Simulation summary

## SnPbCl4 [P-1]
r2SCAN results
lattice constant a: 7.106 Å
lattice constant b: 7.136 Å
lattice constant c: 7.903 Å
density: 4.318 g/cm³
mean distance to the nearest neighbour: 2.706 Å
shortest distance from Cl to its first shell of neighbours: 2.655 Å

## Sn$_3$S$_4$Se$_2$ [C2/m], under uniaxial strain of -1.5% in the [010] direction
r2SCAN+D3(BJ) results
lattice constant a: 13.92 Å
lattice constant b: 3.661 Å
lattice constant c: 8.843 Å
density: 4.915 g/cm³
mean distance to the nearest neighbour: 2.590 Å
shortest distance from Se to its first shell of neighbours: 2.666 Å

## Ni$_2$AuZn [Cmmm]
r2SCAN results
lattice constant a: 5.443 Å
lattice constant b: 6.667 Å
lattice constant c: 2.839 Å
density: 12.24 g/cm³
mean distance to the nearest neighbour: 2.578 Å

## Hf$_2$AlN MAX phase [P6$_3$/mmc]
r2SCAN results
lattice constant a: 3.180 Å
lattice constant c: 14.28 Å
density: 10.57 g/cm³
mean distance to the nearest neighbour: 2.412 Å

## Cd$_2$Mg$_2$S$_3$Se [Pmm2], pressurized to 1 GPa
r2SCAN results
lattice constant a: 4.112 Å
lattice constant b: 4.121 Å
lattice constant c: 11.52 Å
density: 3.814 g/cm³
mean distance to the nearest neighbour: 2.480 Å
shortest distance from Se to its first shell of neighbours: 2.540 Å

## FeSi-type RuSi [P213]
r2SCAN results
lattice constant a: 4.708 Å
density: 8.218 g/cm³
mean distance to the nearest neighbour: 2.380 Å
shortest distance from Si to its first shell of neighbours: 2.380 Å
longest distance from Si to its first shell of neighbours: 2.926 Å
measured: a = 4.703 Å (FeSi type), density 8.25 g/cm³ (FeSi type)

## AgC$_2$N$_3$ [Pnma], (001) plane strained biaxially by +1%
r2SCAN results
lattice constant a: 16.20 Å
lattice constant b: 3.576 Å
lattice constant c: 6.139 Å
density: 3.248 g/cm³
mean distance to the nearest neighbour: 1.338 Å
shortest distance from C to its first shell of neighbours: 1.167 Å
measured: AgC2N3 (Pnma): a = 16.133, b = 3.612, c = 5.983 Å (diffraction, on the paper's own axes)

## NaInSe$_2$ [P$\bar{3}$m1]
r2SCAN results
lattice constant a: 3.980 Å
lattice constant c: 7.058 Å
density: 5.072 g/cm³
mean distance to the nearest neighbour: 2.839 Å
mean distance from Se to its 6 nearest neighbours: 2.902 Å

## Mg$_2$Hg$_2$Se$_3$Te [R3m], (11$\bar{2}$0) plane strained biaxially by +1%
r2SCAN results
lattice constant a: 4.411 Å
lattice constant c: 42.97 Å
density: 5.659 g/cm³
mean distance to the nearest neighbour: 2.638 Å
shortest distance from Se to its first shell of neighbours: 2.586 Å
longest distance from Se to its first shell of neighbours: 2.702 Å

## MgTl$_2$SiTe$_4$ [I$\bar{4}$2m]
HSE06 results
lattice constant a: 8.587 Å
lattice constant c: 7.022 Å
density: 6.231 g/cm³
mean distance to the nearest neighbour: 2.812 Å
shortest distance from Mg to its first shell of neighbours: 2.817 Å
longest distance from Mg to its first shell of neighbours: 2.817 Å

## TaMo$_3$Se$_7$Te [P3m1], pressurized to 4.5 GPa
r2SCAN+D3(BJ) results
lattice constant a: 3.319 Å
lattice constant c: 24.95 Å
density: 8.017 g/cm³
mean distance to the nearest neighbour: 2.539 Å

## NbPd$_2$ [Immm], pressurized to 4 GPa
r2SCAN results
lattice constant a: 2.805 Å
lattice constant b: 3.912 Å
lattice constant c: 8.360 Å
density: 11.07 g/cm³
mean distance to the nearest neighbour: 2.781 Å
shortest distance from Pd to its first shell of neighbours: 2.781 Å